DFT results

AlCuPt₂ (P4/mmm, no. 123), point defect Li_Pt, 1 out of 16 | PBEsol | average DOS within approximately ±0.4 eV of the Fermi level 0.210 states/eV per atom
BaIn2Ir4Sn4 (I-42m) | r²SCAN (remark: doubtful: the gap is so narrow that the bands may be inverted) | orientationally averaged effective hole mass (harmonic average) 0.459 mₑ
Nb₅Ta₂ (R3̄m, no. 166), (0001)-oriented surface, 13.3 Å thick film | mBEEF | average DOS within approximately ±0.2 eV of the Fermi level 1.224 states/eV per atom
Ga₂SnTi₅ (Fmmm, no. 69), neutral point defect V_Sn, 32 atoms per supercell, pure elements as reference | LDA (remark: doubtful: it includes the strain energy of another functional's geometry) | defect formation enthalpy ΔH_f 3.97 eV
Ta5Nb2, (101) film, about 10 Å thick ({710} on the underlying cubic axes), with W for the outermost Ta | r²SCAN | average DOS within approximately ±0.2 eV of the Fermi level 0.968 states/eV per atom
AlAs₄In₃ (Pm, no. 6), point defect Cd_Al (site 1 of 2), 1 out of 4 | r²SCAN (remark: doubtful) | substitution energy E_sub 1.27 eV
Al₆As₅P (Cm, no. 8) | PBEsol | speed of sound (longitudinal, polycrystalline) 6.068 km s⁻¹ | polycrystalline transverse sound velocity 3.398 km s⁻¹ | Debye temperature Θ_D from the average sound velocity 398.7 K
Cu₄MnS₅ (I4̄, no. 82), (100)-oriented surface, 16.2 Å thick film | vdW-DF2 | average DOS within approximately ±0.2 eV of the Fermi level 0.429 states/eV per atom | spin polarisation in the vicinity of the Fermi level 40.53 % | largest on-site spin moment 1.905 μ_B
In₃La₃Pt₂Rh (P6̄2m, no. 189), (101̄0)-oriented surface, 13.3 Å thick film | HSE06 | average DOS within approximately ±0.2 eV of the Fermi level 0.548 states/eV per atom
gupeiite (triiron silicide), point defect Be_Si, 1 out of 8 | mBEEF | average DOS within approximately ±0.4 eV of the Fermi level 0.780 states/eV per atom | spin polarisation in the vicinity of the Fermi level -38.59 % | largest on-site spin moment 2.526 μ_B
C₅GeSi₆ (Pm, no. 6) | optB86b-vdW | average DOS within approximately ±0.4 eV of the Fermi level 0.084 states/eV per atom
Mg15Si (P-6m2), neutral N interstitial, 48-atom cell | optB88-vdW | average DOS within approximately ±0.4 eV of the Fermi level 0.397 states/eV per atom
Ag₉GaIn₂ (P4/mmm, no. 123), neutral point defect V_Ag (site 4 of 4), 24 atoms per supercell, pure elements as reference | r²SCAN | defect formation enthalpy ΔH_f 0.56 eV
holmium vanadate (I4₁/amd, no. 141) | PBEsol | unit cell dimension a 7.102 Å | c 6.216 Å | density 5.928 g/cm³ | mean distance to the closest neighbouring atom 1.804 Å | smallest interatomic separation 1.708 Å; vs expt.: a = 7.123, c = 6.289 Å (zircon, powder XRD)
IrNiSi (P4/nmm, no. 129), neutral point defect V_Ir, 24-atom simulation cell | PBEsol+DMFT | max. long-lived d moment (PM state) 0.096 μ_B | largest instantaneous d-electron local moment 0.992 μ_B
C₂GaSbSc₄ (P6̄m2, no. 187) | r²SCAN | average DOS within approximately ±0.2 eV of the Fermi level 0.252 states/eV per atom
AsBNb₂ (P6₃/mmc, no. 194) | PBEsol | enthalpy of formation -0.76 eV per atom
Cl₆Cs₂HgPd (I4/mmm, no. 139) | r²SCAN | theoretical direct band gap 1.450 eV
Cu₄MgY (F4̄3m, no. 216) | r²SCAN | unit cell dimension a 7.172 Å | density 6.615 g/cm³ | mean distance to the closest neighbouring atom 2.663 Å | Cu–neighbour distance averaged over the 6 closest atoms 2.536 Å
Bi4TeSe5 (Cm) | optB86b-vdW (remark: doubtful: the gap is so narrow that the bands may be inverted) | orientationally averaged effective hole mass (harmonic average) 0.225 mₑ
MgPd₄ScSn₂ (R3̄m, no. 166), (112̄0)-oriented surface, 11.4 Å thick film | r2SCAN+SOC | E_vac − E_F 4.15 eV
In₂Mg₅Sn₂ (C2/m, no. 12), (001)-oriented surface, 12.4 Å thick film | SOGGA | average DOS within approximately ±0.2 eV of the Fermi level 0.408 states/eV per atom
Au₃Cu₂Ge (P4/mmm, no. 123) | r²SCAN | unit cell dimension a 3.115 Å | c 9.715 Å
NbSi₆Ti₂ (C222, no. 21), neutral point defect Nb_Si (10-fold site), 36-atom simulation cell | HSE06 | average DOS within approximately ±0.4 eV of the Fermi level 0.281 states/eV per atom